Simulation summary

Si4Ge3Sn (C2, No. 5) by HSE06 → calculated maximum bandgap in the neighbourhood of the Fermi energy 0.443 eV, calculated occupied-unoccupied gap 0.443 eV
InGaS3 (P6_1, No. 169), substitutional ruthenium on the gallium site, 1 out of 6 by HSE06 (remark: doubtful) → calculated maximum bandgap in the neighbourhood of the Fermi energy 0.874 eV [measured: undoped InGaS3 (P61): band gap = 2.73 eV (imaging spectroscopic ellipsometry)]
melilite-type Sr2CoGe2O7, substitutional gallium on the cobalt site, 1 out of 4 by HSE06 (remark: doubtful: the moment doesn't fit the electron count, so bands are partly filled on this k-mesh) → calculated maximum bandgap in the neighbourhood of the Fermi energy 2.922 eV, calculated occupied-unoccupied gap 0.000 eV, net spin magnetic moment per cell 8.25 μB, max. atomic spin moment ms 2.676 μB
Zn3Ta2O8 (C2/c, No. 15), substitutional palladium on the tantalum site, 1 out of 4 by HSE06 (remark: doubtful) → calculated maximum bandgap in the neighbourhood of the Fermi energy 1.736 eV [measured: undoped Zn3Ta2O8 (C2/c): band gap = 4.5 eV (powder, UV-Vis diffuse reflectance)]
MgPbSnS3 (P3m1, No. 156), substitutional aluminum on the tin site, 1 out of 4 by HSE06 → calculated maximum bandgap in the neighbourhood of the Fermi energy 0.763 eV, calculated occupied-unoccupied gap 0.000 eV
SnGeSeTe (Cc) by HSE06 → calculated maximum bandgap in the neighbourhood of the Fermi energy 0.303 eV, calculated occupied-unoccupied gap 0.303 eV
TlCdZrF7 (Cmcm), Cu substituting for Cd, 1 in 4 by HSE06 → calculated maximum bandgap in the neighbourhood of the Fermi energy 3.917 eV, calculated occupied-unoccupied gap 3.917 eV, net spin magnetic moment per cell 1 μB, max. atomic spin moment ms 0.871 μB
CrTe2I (C2/m, No. 12), neutral iodine-on-tellurium antisite defect (next to 1 Cr and 2 Te), 24 atoms/cell by r2SCAN+D3(BJ) (remark: doubtful: the moment doesn't fit the electron count, so bands are partly filled on this k-mesh) → calculated maximum bandgap in the neighbourhood of the Fermi energy 0.246 eV, calculated occupied-unoccupied gap 0.000 eV
Sc4In2AlN7 (C2/m, No. 12) by r2SCAN → calculated maximum bandgap in the neighbourhood of the Fermi energy 1.360 eV, calculated occupied-unoccupied gap 1.360 eV
In3GaSe2S2 (Cm) by HSE06+D3(BJ) → calculated maximum bandgap in the neighbourhood of the Fermi energy 2.067 eV, calculated occupied-unoccupied gap 2.067 eV
tungsten trioxide (WO3) (P-42_1m, No. 113), neutral vacant tungsten site, 32 atoms/cell by PBEsol → calculated maximum bandgap in the neighbourhood of the Fermi energy 1.208 eV, calculated occupied-unoccupied gap 0.070 eV [measured: undoped WO3 (phase not stated): band gap = 2.8 eV (orthorhombic)]
AgAlSiSe4 (I-4, No. 82), substitutional manganese on the silver site, 1 out of 5 by HISS → calculated maximum bandgap in the neighbourhood of the Fermi energy 2.691 eV, calculated occupied-unoccupied gap 0.488 eV, net spin magnetic moment per cell 4 μB, max. atomic spin moment ms 4.066 μB